Calculations on orthorhombic CoTe₂O₅ [Pnma, #62] with r2SCAN+U yield a calculated band gap of 3.0 eV. With DFT-r2SCAN, we obtain for TbRhO3 [Pnma] (remark: 4f levels left out) a calculated band gap of 1.2 eV. With DFT-HSE06, we obtain for cubic Gd₂Hf₂O₇ [Fd3̄m, #227] a calculated band gap of 5.0 eV. With DFT-r2SCAN, we obtain for cubic Rb₂TiTeO₆ [Fm3̄m, #225] a calculated band gap of 1.6 eV. Calculations on orthoenstatite-type MgGeO₃ with DD-RSH-CAM with spin-orbit coupling yield a calculated band gap of 7.1 eV. When MgGeO3 (Pbca) is measured, the optical gap is 5.68 eV (polycrystal, 295 K, diffuse reflectance). With DD-RSH-CAM with spin-orbit coupling, we obtain for cubic Tl₃TaSe₄ [I4̄3m, #217] a calculated band gap of 2.7 eV. Calculations on monoclinic Na₂MgSiO₄ [Pc, #7] with GW (G0W0 from r2SCAN) yield a calculated band gap of 7.4 eV. With G0W0 with spin-orbit coupling, we obtain for monoclinic YAlSe₃ [Pm, #6] a calculated band gap of 3.0 eV. With vdW-DF-cx, we obtain for rhombohedral Sn₅Te₆ [R3̄m, #166] a calculated band gap of 0.0 eV. With DFT-r2SCAN, we obtain for monoclinic TcCd₈Zn₇Si₁₆P₃₂ [C2, #5] a calculated band gap of 0.5 eV. Calculations on pyrophanite (MnTiO₃) [R3̄, #148] with DFT-HSE06 yield a calculated band gap of 3.7 eV. Calculations on monoclinic Ag₈Mg₃Ga₄MoF₂₈ [Pm, #6] with DFT-r2SCAN yield a calculated band gap of 0.2 eV. With DFT-HSE06, we obtain for spinel CdAl2O4 [Fd-3m] a calculated band gap of 4.5 eV. Calculations on monoclinic Rb₂InGe₄As₇ [Cm, #8] with DFT-HSE06 yield a calculated band gap of 0.8 eV. Calculations on monoclinic CaIn₂I₈ [C2/m, #12] with DFT-HSE06 yield a calculated band gap of 2.6 eV. Calculations on orthorhombic Ba₂TiS₄ [Pnma, #62] (no spin) with r2SCANh yield a calculated band gap of 3.0 eV. Calculations on monoclinic Y₃NiTe [C2/m, #12] with DFT-r2SCAN yield a calculated band gap of 0.0 eV. Calculations on RaCa7Zr12O32 [Cm] with DFT-HSE06 yield a calculated band gap of 5.4 eV. With HSE06+D3, we obtain for monoclinic Sn₈Ge(SCN)₇NSF₈ [Cm, #8] (no spin) a calculated band gap of 3.0 eV. With DD-RSH-CAM with spin-orbit coupling, we obtain for tetragonal AgZnGaTe₃ [I4̄2d, #122] a calculated band gap of 1.5 eV. With r2SCANh, we obtain for triclinic Ba₈CaSn₇O₁₆ [P1, #1] a calculated band gap of 2.3 eV. With DFT-HSE06, we obtain for Y6IrO12 [R-3] a calculated band gap of 2.2 eV. With r2SCANh, we obtain for triclinic Ag₁₆Ga₈B₈OS₃₁ [P1, #1] a calculated band gap of 2.6 eV. Calculations on triclinic Ba₄Sn₁₁OsO₁₆ [P1, #1] with DFT-HSE06 yield a calculated band gap of 2.1 eV. Calculations on orthorhombic SrAg₂SiS₄ [I222, #23] with evGW0 yield a calculated band gap of 2.1 eV. When SrAg2SiS4 (tetragonal, I-42m) is measured, the band gap is 2.08 eV. Calculations on cubic GeTe [Fm-3m] with DFT-HSE06 yield a calculated band gap of 0.4 eV. Experimentally, GeTe (amorphous) has an optical gap of 0.7 eV (amorphous). Calculations on Ba2Zn [I4/mmm] with vdW-DF3-opt2 yield a calculated band gap of 0.0 eV. Calculations on tetragonal CaPbTe₂ [P4/mmm, #123] with HSE06 with spin-orbit coupling yield a calculated band gap of 0.3 eV. With B3LYP, we obtain for monoclinic CaMg₇Hg₈O₁₆ [C2/m, #12] a calculated band gap of 3.8 eV. With DFT-r2SCAN, we obtain for hexagonal Lu₆TaBi₂ [P6̄2m, #189] a calculated band gap of 0.0 eV. With DFT-HSE06, we obtain for CdZnSeS [I212121] a calculated band gap of 2.2 eV. In experiments on Cd0.5Zn0.5S0.5Se0.5 (wurtzite, P63mc), the band gap is 2.45 eV (film, 300 K, optical transmission). Calculations on defect chalcopyrite ZnAl₂Te₄ with DFT-HSE06 yield a calculated band gap of 2.4 eV.